Simulation summary

NaYSe₂ (R-3m, #166) by DFT-PBEsol → theoretical density 4.493 g cm⁻³, average nearest-neighbour interatomic distance 2.885 angstrom, a-axis length 4.086 angstrom, c-axis length 20.69 angstrom, average distance from the Se site to its 6 nearest neighbors 2.924 angstrom; vs experiment: a = 4.118, c = 20.82 Å (NaFeO2 type)
CaCu2Si2 (I4/mmm) by PET-OMAD-S (machine-learned potential) → atomic volume 15.7 Å^3/atom; vs experiment: volume = 16.32 Å³/atom (diffraction)
Ni3Sn (P63/mmc) by DFT-PBEsol → phonon-limited in-plane resistivity ρab at 300 K 16.56 μΩ-cm, phonon-induced electrical resistivity in the c direction at 300 K 6.521 μΩ-cm, electron-phonon coupling constant λ 0.148, electron mean free path λ (300 K) 13.04 nm; vs experiment: resistivity = 6.5 μΩ cm (single crystal, 300 K, resistivity with current along c)
cubic zinc sulfide, (001) biaxial strain, ε = +3% by TPSS → calculated bandgap energy 2.06 eV; vs experiment: unstrained ZnS (sphalerite, F-43m): band gap = 3.7 eV (0 K)
rutile osmium dioxide, 10 GPa by DFT (r2SCAN) → bulk resistivity at room temperature 17.3 μΩ-cm; vs experiment: OsO2 (P42/mnm) at ambient pressure: resistivity = 60 μΩ cm (300 K)
NiCu₂Al (F-43m, #216) by PET-OMat-S (machine-learned potential) → minimum optical phonon frequency ω_min at the Γ point (imaginary modes negative) 167.2 1/cm
double perovskite cesium sodium yttrium chloride by DFT-PBEsol → bulk modulus K 21 GPa
NiCu₃ (Pm-3m, #221) by vdW-DF-cx (remark: doubtful) → average Fermi velocity 4.406 10⁵ m/s